Simulation summary

formula, symmetry, system, method, remark, result, experiment
magnesium sulfide, No. 186, +1% biaxial strain in the (0001) plane, GGA-PBEsol, -, mean electron mass 0.25 m_e, -
Al3As2P, No. 156, -, GGA-PBEsol, -, density 3.282 g/cm³; mean distance to the nearest neighbour 2.412 Å; lattice constant a 3.967 Å; lattice constant c 19.43 Å; mean distance from the Al site to its 4 nearest neighbours 2.430 Å, -
cubic gallium antimonide, -, -, GGA-PBE, -, bulk modulus 45 GPa, bulk modulus = 56.43 GPa
GdScSi4, No. 119, on the lattice of GdYSi4, GGA-PBEsol, -, net moment 1.13 μB/atom, -
Ba2SI2, Ibam, -, GGA-PBE, -, volume 45.9 Å³/atom, -
tetragonal lanthanum oxychloride, No. 129, -, AM05, -, theoretical band gap 4.16 eV, -
Ca4MnO6, No. 167, -, PBE+U, -, volume 12.6 Å³/atom, -
CdSSeZn, No. 160, on the lattice of HgZnSSe, rSCAN, -, theoretical smallest direct gap 1.439 eV, "Cd0.5Zn0.5S0.5Se0.5 (wurtzite, P63mc): band gap = 2.43 eV (film, 300 K, optical transmission)"
Ga4N3Sb, P3m1, at 1 GPa, r²SCAN+rVV10, -, density of states within about 0.2 eV of the Fermi level 0.128 states/eV per atom, -
ZnP4, P41212, +2.4% uniaxial strain along [100], LAK, doubtful, hole mass (harmonic mean over directions) 0.570 m_e, -
As2Sb2SeTe5, No. 6, -1% biaxial strain in the (001) plane, GW (G0W0 from PBE), "doubtful: the k-points may have missed a band edge, or a crossing of bands", theoretical band gap 0.29 eV, -
AsO8PSc2, No. 119, "+1.5% biaxial strain in the (001) plane, other dimensions held", GGA-PBE, -, theoretical smallest direct gap 4.172 eV, -
AlInO3, R-3c, -, GGA-PBE, -, volume 10.3 Å³/atom, -
GaInSb2, No. 8, -, DFT-LDA, -, volume 30.7 Å³/atom, -
BaCaS2, No. 166, -, SevenNet-0 (machine-learned potential), -, energy of formation -2.10 eV/atom, -
PtSe2Te2Ti, No. 164, at 4 GPa, HSE, -, net moment 0.06 μB/atom, -
NaNbS2, No. 194, +3% biaxial strain in the (11-20) plane, GGA-PBE, -, theoretical smallest direct gap 1.243 eV, -
silica, No. 82, -, MACE-MPA-0 (machine-learned potential), doubtful, volume 16.6 Å³/atom, SiO2 (P3221): volume = 12.56 Å³/atom (diffraction)
NbRu, No. 123, +1% uniaxial strain along [110], SevenNet-0 (machine-learned potential), -, "energy relative to the unstrained cell 0.192 meV/atom; uniaxial stress, positive in tension 0.347 GPa", -
Cs2SnI6, Fm-3m, -, rVV10, -, volume 43.7 Å³/atom, "volume = 43.67 Å³/atom (293 K, diffraction)"
GeSe8Sn3, No. 10, -, MACE-MPA-0+D3(BJ) (machine-learned potential), -, volume 24.7 Å³/atom, -
AlN2Sc, No. 156, -, SevenNet-l3i5 (machine-learned potential), -, shear modulus (Hill average) 60.88 GPa; Young's modulus (Hill average) 161.3 GPa; elastic constant C11 260.1 GPa; elastic constant C12 114.9 GPa; elastic constant C13 113.1 GPa; elastic constant C33 195.2 GPa, -
Cd4HgTe5, No. 44, -, DFT-LDA, -, hole mass (harmonic mean over directions) 0.095 m_e, -
Mg7V, Fm-3m, -, MACE-MPA-0 (machine-learned potential), not the ground state, shear modulus (Hill average) 19.84 GPa; Young's modulus (Hill average) 51.27 GPa; elastic constant C11 52.02 GPa; elastic constant C12 35.65 GPa; elastic constant C44 35.37 GPa; Poisson's ratio (Hill average) 0.292, -
SrLaCuO4, Cmmm, -, MACE-MPA-0 (machine-learned potential), -, energy relative to the I4mm order 0.086 meV/atom, -
Ba2FSb, No. 123, -, GGA-PBEsol, -, shear modulus (Hill average) 22.95 GPa; Young's modulus (Hill average) 56.76 GPa; elastic constant C11 73.03 GPa; elastic constant C12 30.98 GPa; elastic constant C13 13.96 GPa; elastic constant C33 63.53 GPa, -
Be3CdS2Se2, No. 160, -, GGA-PBEsol, -, density 4.195 g/cm³; mean distance to the nearest neighbour 2.186 Å; lattice constant a 3.653 Å; lattice constant c 37.14 Å; mean distance from the Cd site to its 4 nearest neighbours 2.554 Å, -
Se5TaV, No. 6, -, PET-OMAD-S (machine-learned potential), -, volume 28.0 Å³/atom, -
sodium arsenide, No. 225, -, PW91, -, volume 23.1 Å³/atom, Na3As (P63/mmc): volume = 25.17 Å³/atom (diffraction)
TaN, P63/mmc, on the lattice of ZrN, GGA-PBE, doubtful, mean Fermi velocity 4.871 10⁵ m/s, -
molybdenum ditelluride, -, two-dimensional crystal, RPBE, -, ionization energy 4.79 eV, -
CaO12Sb4Sr, No. 162, -, MACE-MPA-0 (machine-learned potential), -, bulk modulus 94 GPa, -